Compound, Symmetry, Case, Method, Result, measured
InAl2GaPAs3, Pm, +0.5% biaxial strain in the (001) plane, MS2, elastic strain energy 0.553 meV atom⁻¹; avg. in-plane stress (+ = tension) 0.761 GPa, -
GeSiO4, "C2/m, No. 12", lattice parameters set to HfSiO4 values, PBEsol, mean nearest-neighbour (NN) spacing 1.727 Å; mean distance between the germanium site and the 6 closest atoms 2.077 Å, -
Ca2MgZnN2I2, "Cmm2, No. 35", -, PBEsol+D3, conduction-band effective mass 0.27 mₑ, -
Sc2GaAlN4, "R3m, No. 160", at a pressure of 9 GPa, PBE, conduction-band effective mass 0.38 mₑ, -
AuIn4, "Ccce, No. 68", -, MACE-MPA-0 (machine-learned potential), cell volume per atom 25.7 A^3/atom, -
HfZr3O8, "Amm2, No. 38", biaxially strained by +0.75% in the (001) plane, HSE06@PBE, calculated energy gap 6.01 eV, -
Cs2PtC2, "P-3m1, No. 164", biaxially strained by -1.5% in the (10-10) plane, r2SCAN, c lattice constant 5.135 Å; crystallographic density Dx 5.567 g/cm^3; mean nearest-neighbour (NN) spacing 2.215 Å; shortest C–neighbor distance in the first coordination shell 1.263 Å; longest C bond length in the first coordination shell 1.263 Å; strain perpendicular to the (10-10) plane 1.563 %, "unstrained Cs2PtC2 (P-3m1): a = 5.63, c = 5.229 Å (diffraction)"
TiTaMo4, "Amm2, No. 38", "+2.4% strain along the [001] axis, no transverse cell relaxation", PBE, mean nearest-neighbour (NN) spacing 2.752 Å; shortest Ti–neighbor distance in the first coordination shell 2.749 Å; longest Ti bond length in the first coordination shell 3.248 Å, -
KNaBi2O6, "R3, No. 146", -, PBE, ΔHf -1.15 eV atom⁻¹, -
B2 NiMn, "Pm-3m, No. 221", -, r2SCAN, density of electronic states g(E) within roughly 0.2 eV on either side of the Fermi level 0.485 states/eV per atom; average vF 4.921 10⁵ m/s; degree of spin polarisation around EF -36.86 %; largest atomic spin magnetic moment 3.825 μ_B, -
Li3VO4, Pmn21, "+1.5% biaxial strain in the (001) plane, other dimensions held", r2SCANh, "calculated direct gap Eg,dir 5.306 eV", "unstrained Li3VO4 (Pmn21): optical gap 3.87 eV (single crystal, UV-visible transmission edge)"
Hf2WC3, "I4/mmm, No. 139", -, PBEsol, ΔHf -0.62 eV atom⁻¹, -
TiYO3, P3m1, -, PBE, ΔHf -3.04 eV atom⁻¹, -
InAl2P3, "Cmc2_1, No. 36", biaxially strained by -0.75% in the (001) plane, PBE, direction-averaged hole mass mh (harmonic mean) 0.361 mₑ; elastic strain energy 1.324 meV atom⁻¹; avg. in-plane stress (+ = tension) -1.263 GPa, -
Sn2SSe, -, "2D form, εyy = +3.2%, other strain components zero, y in-plane and ⊥ shortest lattice vector", LAK, calculated energy gap 1.48 eV, -
Mn4SeTe3, "P4mm, No. 99", biaxially strained by +0.5% in the (001) plane, LDA, largest atomic spin magnetic moment 3.401 μ_B, -